First-principles data

Experimentally, ScCsCl3 (P63/mmc) has a volume of 28.28 Å³/atom (diffraction). r2SCAN+rVV10 predicts that ScCsCl3 (P6_3/mmc) has a V/N of 27.8 A^3/atom.

DFT-HSE06 predicts that TaYCa2O6 (P2_1/c) has a net magnetization of 0.00 μB per atom.

When PdMnGe (P-62m) is measured, the volume is 15.17 Å³/atom (diffraction). DFT-r2SCAN gives PdMnGe (Ima2) a V/N of 15.4 A^3/atom.

DFT-r2SCAN gives C14 Be2V (no spin) a ΔH_f of -0.24 eV/atom.

DFT-PBE gives Li4As2O7 (lithium diarsenate) (C2/m) a net magnetization of 0.00 μB per atom.

DFT-PBE predicts that GaTbF6 (Imma) has a ΔH_f of -3.33 eV/atom.

r2SCAN+rVV10 gives ZrSc2Se4S (C2/m) a V/N of 24.1 A^3/atom.

Measurements on V2O3 (R-3c) find an ordered moment of 1.2 μB (for V). DFT-PBE gives corundum-type vanadium trioxide (R-3c) a site magnetic moment (max.) of 1.21 Bohr magnetons, a magnetization of 0.00 T, a Fermi-level spin polarization magnitude of 0.0 % and an energy advantage of parallel spin alignment over the best alternative arrangement of -23 meV per magnetic atom.

DFT-HSE06 predicts that ErKBr4 (P2/c) (remark: 4f levels left out) has a calculated bandgap of 5.58 eV.

DFT-r2SCAN gives CaRuP (P4/nmm) a V/N of 21.1 A^3/atom.

DFT-r2SCAN gives LiCsCl2 (P4/mmm) a V/N of 35.5 A^3/atom.

DFT-r2SCAN predicts that NaCaScO3 (C2/m) has a density of 3.56 g cm⁻³, an energy relative to competing phases of 26 meV atom⁻¹ and a cohesive energy per atom of 5.74 eV/atom.

DFT-r2SCAN predicts that Hf2VN3 (C2/m) has a density of 11.31 g cm⁻³, a cohesive energy per atom of 7.00 eV/atom and a total DOS at the Fermi energy of 0.12 per eV per atom.

r2SCAN+rVV10 gives AlLaSiTe (P-3m1) a density of 4.67 g cm⁻³, a cohesive energy per atom of 4.60 eV/atom and a total DOS at the Fermi energy of 0.22 per eV per atom.

DFT-r2SCAN gives Be3P4O13 (P1) an ε(0) of 4.5.

DFT-PBE predicts that CuPN2 (P41) (no spin) has a density of 4.56 g cm⁻³ and a cohesive energy per atom of 4.40 eV/atom.